Computed values

| Formula | Space group | Method | Volume [A^3/atom] | expt. |
|---|---|---|---|---|
| HgZnSSe | P3m1 | PET-OMAD-S (machine-learned potential) | 23.7 | - |
| InGaAl4N6 | Cm | PBEsol | 11.4 | - |
| ZrSnS₄ | I-4m2 | r2SCAN | 25.9 | - |
| antifluorite Mg₂Ge | Fm-3m | r2SCAN | 21.5 | - |
| In₄AlAs₂Sb₃ | Cm | PET-MAD-S 1.6 (machine-learned potential) | 31.0 | - |
| HfZr₃C₂Si₂ | Pm | MACE-MPA-0 (machine-learned potential) | 14.6 | - |
| Au₅CuSn₆ | P-3m1 | SevenNet-l3i5 (machine-learned potential) | 23.1 | - |
| Sn₃SiC₄ | P-43m | MACE-MPA-0+D3(BJ) (machine-learned potential) | 14.5 | - |
| Al₆As₅P | P31m | PBE | 23.0 | - |
| AgGaO2 | P3m1 | LDA | 12.7 | AgGaO2 (Pna21): volume 13.59 Å³/atom (293 K, diffraction) |
| K4Ag2NbVS8 | F222 | PBE | 28.2 | - |
| CaSnO₃ | R-3 | MACE-MPA-0+D3(BJ) (machine-learned potential) | 13.6 | volume 13.29 Å³/atom (diffraction) |
| Sc₂AgAl | Fm-3m | LDA | 18.8 | - |
| TiInO3 | R3c | SevenNet-0 (machine-learned potential) | 11.9 | - |
| Ga₂SbP | P-4m2 | PET-MAD-S 1.6 (machine-learned potential) | 24.3 | - |
| TiAsI | P3m1 | LDA | 23.7 | - |
| Sn₂Ge₂Se₃Te | Pm | rev-vdW-DF2 | 27.0 | - |
| Al₃AsN₂ | Cmc2₁ | PBE | 13.8 | - |
| NaKH₂ | P4/mmm | PBE | 19.1 | - |
| L12 Ag3Au | Pm-3m | r2SCAN+rVV10 | 17.0 | - |
| Co₂GeSi | P2₁ | r2SCAN | 11.3 | - |
| bcc In | - | PW91 | 27.5 | In (I4/mmm): volume 25.49 Å³/atom (diffraction) |
| Ni₂RhTe₄ | C2/m | MACE-MPA-0 (machine-learned potential) | 21.5 | - |
| Ba₃GeO₅ | I4/mcm | rigid-ion Morse (force field) | 17.6 | - |
| CuAuAgSn | F-43m | r2SCAN | 17.6 | - |
| NaSc₂AuO₄ | P-1 | SevenNet-l3i5 (machine-learned potential) | 14.4 | - |
| Zr₁₀AlGaSn₆ | P-31m | PET-MAD-S 1.6 (machine-learned potential) | 21.5 | - |
| B₄Sb₃As | P-43m | PET-OMAD-S (machine-learned potential) | 16.7 | - |
| Ni₃Al₄ | C2/m | PBEsol | 14.0 | - |
| Si₂CGe | P3m1 | PET-OMat-S (machine-learned potential) | 15.8 | - |
| Mg₅Zn₂O₇ | C2/m | PBEsol | 9.5 | - |
| GaAl₂As₃ | Imm2 | PET-OMat-S (machine-learned potential) | 23.6 | - |